Task: estimate the PBEsol result for LiCa4B3N6 (#229) (on the lattice of LiSr4B3N6).
Answer: calculated band gap Eg 1.78 eV

Q: What does PET-MAD-S 1.6 (machine-learned potential) give for CaAl (Cmcm)?
A: The heat of formation is -0.25 eV/atom.

Task: estimate the r2SCAN+D3(BJ) result for Mo2S2SeTe (Cm) (-2% biaxial strain in the (100) plane).
Answer: average volume per atom 19.6 Å³/atom

Task: estimate the LDA result for V6C3N (R3).
Answer: calculated band gap Eg 0.00 eV

Task: estimate the vdW-DF3-opt2 result for CsKMgSe2 (#119).
Answer: hole effective mass (harmonic mean over directions) 1.625 mₑ

Q: What does HSE06 give for In4AlN2Sb3 (#160)?
A: The calculated band gap Eg is 0.00 eV.

Q: What does SCAN give for B8 AlAs (-2.4% biaxial strain in the (0001) plane)?
A: The average volume per atom is 17.5 Å³/atom.
In the lab, unstrained AlAs (F-43m) shows a volume of 22.67 Å³/atom (diffraction).

Task: estimate the PBEsol+DMFT result for Ti2TaIn (P4/mmm).
Answer: largest persistent d-electron local moment in the paramagnet 0.137 μ_B, largest instantaneous d-shell magnetic moment 1.637 μ_B and quasiparticle mass enhancement 1/Z 1.125